Simulation summary

According to DFT-HSE06, Zn2SiO4-IV has a mean atomic volume of 11.7 Å³ per atom. In experiments on Zn2SiO4 (R-3), the volume is 12.46 Å³/atom (diffraction).
At the DFT-r2SCAN level, NaAgAs2 [Pna21] shows a mass density of 5.17 g cm⁻³, a signed distance to the hull of all other phases (positive above) of 81 meV per atom and an atomisation energy per atom of 2.63 eV/atom.
According to r2SCAN+rVV10, KAlTaN3 [Cc] has a ΔH_f of -1.23 eV/atom.
At the DFT-r2SCAN level, NaGaTe2 [Pna2_1, No. 33] shows a calculated smallest direct band-gap energy E_g,dir of 2.01 eV.
According to Boltzmann equation in r2SCAN+U, with Pt's mass set to 55.9, NaFePtO4 [Pmc2_1, No. 26] (temperature: 300, mass of: Pt, mass: 55.9) (remark: without scattering by spins) has a r2SCAN+U phonon thermal conductivity in the b direction at 300 K from the Boltzmann transport equation with one element's atomic mass changed of 7.02 W/mK and a c-axis lattice thermal conductivity at 300 K from the Boltzmann transport equation in r2SCAN+U with the atomic mass of one element modified of 5.93 W/mK.
According to r2SCAN+U, with HSE06's ε∞, SrFe2O4 [Pnma, No. 62] has a total (electronic + ionic) dielectric constant of 21.1.
At the r2SCAN+U level, VO2F [Cmc21] shows a mass density of 3.16 g cm⁻³.
According to a fit to the RPA's screening (on r2SCAN's bands), ThGe4S6 [P-1, No. 2] has a reciprocal screening length of 1.21 Å⁻¹.
At the DFT-r2SCAN level, Os8Al4Ge3Si6 [C2/c, No. 15] shows a mass density of 11.12 g cm⁻³ and an atomisation energy per atom of 6.06 eV/atom.
According to DFT-r2SCAN, K2Na2Ca2Hg2BiSbAs2 [Pmn2_1, No. 31] has a mean atomic volume of 28.1 Å³ per atom.
According to DFT-r2SCAN, LaScP2O2N4 [C2/c, No. 15] (temperature: 300) has a κ_L along the highest-κ direction at 300 K (r2SCAN, BTE) of 12.54 W/mK, a Tr(κ_L)/3 of the isotopically pure material at 300 K (BTE, r2SCAN functional) of 9.34 W/mK, a relative weight of four-phonon processes in the scattering of heat-conducting phonons at 300 K (r2SCAN Boltzmann transport) of 3.9 %, a phonon MFP at 50% of cumulative κ_L at 300 K from the Boltzmann transport equation with r2SCAN of 74.2 nm, a κ_L along a at 300 K (BTE, r2SCAN) of 9.62 W/mK and a κ_L along b at 300 K (r2SCAN, phonon BTE) of 5.85 W/mK.
According to HSE06, on the structure from r2SCAN, of the electrons alone, at long wavelengths, In6MoO12 [R-3] has an index of refraction calculated with HSE06 of 2.186 and a birefringence Δn calculated with HSE06 of 0.071.